Simulation summary

Cd2SnSiP4 (I-4) / HSE06 / calculated band gap E<sub>g</sub> 2.0 eV
HfPt<sub>2</sub>Se<sub>5</sub>Te (P3m1) / HSE12s+SOC / calculated band gap E<sub>g</sub> 0.0 eV
TaTi<sub>2</sub>Mo<sub>13</sub> (P4/mmm) / PBEsol / calculated band gap E<sub>g</sub> 0.0 eV
SrBi<sub>2</sub>O<sub>6</sub> (P-31m) / r2SCAN (remark: doubtful) / calculated band gap E<sub>g</sub> 1.7 eV; vs experiment: optical gap = 1.93 eV (diffuse reflectance)
Ta<sub>4</sub>Ru<sub>2</sub>NiAl<sub>9</sub> (P4mm), -1.5% biaxial strain in the (001) plane / HSE06 / calculated band gap E<sub>g</sub> 0.0 eV
beta-indium(II) selenide, +2.25% shear strain between [11-20] and [1-100] / GLLB-SC / calculated band gap E<sub>g</sub> 1.2 eV; vs experiment: unstrained InSe (P63/mmc): band gap = 1.34 eV (12 K, photoluminescence)
KHg4Bi3 (P4/mmm) / r2SCAN / calculated band gap E<sub>g</sub> 0.0 eV
LaZn2In (Cmcm) / OFR2 / calculated band gap E<sub>g</sub> 0.0 eV
TiRhPtCu (Pmmm), at 4.5 GPa / r2SCAN / calculated band gap E<sub>g</sub> 0.0 eV
W<sub>2</sub>CoAg (Pmm2), at 8 GPa / HSE06 / calculated band gap E<sub>g</sub> 0.0 eV
BaLuCuS<sub>3</sub> (Cmcm) / WC / calculated band gap E<sub>g</sub> 1.0 eV
Cs<sub>2</sub>H<sub>2</sub>SSe (P1) / HSE06 / calculated band gap E<sub>g</sub> 4.0 eV
TiMo<sub>2</sub>TaS<sub>8</sub> (P-6m2), -0.8% uniaxial strain along [1-100] / HSE06+D3(BJ) / calculated band gap E<sub>g</sub> 0.0 eV
CrTl (Fd-3m) / WC / calculated band gap E<sub>g</sub> 0.0 eV
La<sub>4</sub>Pd<sub>3</sub>Li (Pmm2) / r2SCAN / calculated band gap E<sub>g</sub> 0.0 eV
CaPtSn (P2<sub>1</sub>3) / SG4 / calculated band gap E<sub>g</sub> 0.0 eV
AlInTa2O8 (Cm) / HSE06 / calculated band gap E<sub>g</sub> 5.5 eV
CdZn<sub>7</sub>S<sub>5</sub>Se<sub>3</sub> (P3m1) / HLE16 / calculated band gap E<sub>g</sub> 2.7 eV
Mo<sub>4</sub>WAl (C2/m), +1% biaxial strain in the (001) plane / HSEsol+SOC / calculated band gap E<sub>g</sub> 0.0 eV
Na<sub>2</sub>CdGeS<sub>4</sub> (I-42m) / HSE06 / calculated band gap E<sub>g</sub> 2.7 eV
Hf<sub>2</sub>NbGa<sub>2</sub> (P4/mbm), on the lattice of Ta2NbGa2 / PBEsol / calculated band gap E<sub>g</sub> 0.0 eV
SrNiO<sub>3</sub> (strontium nickelate) (P6<sub>3</sub>mc) / TASK / calculated band gap E<sub>g</sub> 1.8 eV
Kr (krypton) (Im-3m) / HISS / calculated band gap E<sub>g</sub> 9.3 eV; vs experiment: Kr (solid, Fm-3m): band gap = 11.7 eV (20 K, optical absorption)
UWN<sub>4</sub> (P4/mmm) / HSE06 / calculated band gap E<sub>g</sub> 0.0 eV
TiNbZrS3Se3 (R3) / HSE06+D3(BJ) / calculated band gap E<sub>g</sub> 0.0 eV
MgLa<sub>2</sub>HfO<sub>6</sub> (R3), on the lattice of MgY2HfO6 / HSE06 / calculated band gap E<sub>g</sub> 6.4 eV
B20 RuGe, +1.5% uniaxial strain along [001] / HSE06 (remark: doubtful) / calculated band gap E<sub>g</sub> 0.5 eV; vs experiment: unstrained RuGe (B20 cubic, P213): band gap = 0.15 eV (ceramic, electrical resistivity)
ZrCo<sub>7</sub> (P-6m2), on the lattice of TiCo7 / BLYP / calculated band gap E<sub>g</sub> 0.0 eV
Ir<sub>3</sub>PtCu<sub>2</sub> (P4mm) / TPSS / calculated band gap E<sub>g</sub> 0.0 eV
Zr<sub>2</sub>SC (P6<sub>3</sub>/mmc), on the lattice of Nb2SC / r2SCAN / calculated band gap E<sub>g</sub> 0.0 eV; vs experiment: unstrained Zr2SC (211 MAX phase, hexagonal, P63/mmc): band gap = 0 eV (metallic, no gap)
U<sub>2</sub>Pd<sub>2</sub>Sn (P4/mbm) / HSE06 / calculated band gap E<sub>g</sub> 0.0 eV; vs experiment: band gap = 0 eV (a metal, no gap)
Mg<sub>4</sub>S<sub>2</sub>SeTe (P4/mmm) / vdW-DF-cx / calculated band gap E<sub>g</sub> 1.5 eV